Calculated properties

Formula & Symmetry & lab value & Method & Result \\
\hline
Ba$_{6}$Al$_{4}$B$_{14}$O$_{33}$ & P$\bar{1}$ & - & PBE0 & lattice constant a 7.038 Å; lattice constant b 13.971 Å; lattice constant c 14.739 Å; cell angle α 86.81 degrees; cell angle β 88.98 degrees; cell angle γ 83.85 degrees \\
Tl2TeBr6 & P4/mnc & a = 7.468, c = 10.682 Å (diffraction) & PBE0 & lattice constant a 7.541 Å; lattice constant c 11.187 Å \\